Simulation summary

NiLa2Ba2Te2O12 in R-3, rhombohedral, neutral missing La atom, 38-atom cell
functional: DFT (r2SCAN)
avg. 1NN radial relaxation around the defect (+ outward, − inward): 0.168 Å
largest host-atom relaxation distance: 0.256 Å

SiBiTe3 in P-31m, trigonal
functional: DFT-LDA
average volume per atom: 32 Å3/atom

Hg2U in P6/mmm, hexagonal
functional: MACE-MPA-0 (machine-learned potential)
average volume per atom: 23 Å3/atom
measured: volume = 23.00 Å³/atom (diffraction)

SrMg6Al2 in P4/mmm
functional: DFT (r2SCAN)
a-axis length: 4.617 Å
lattice constant c: 10.28 Å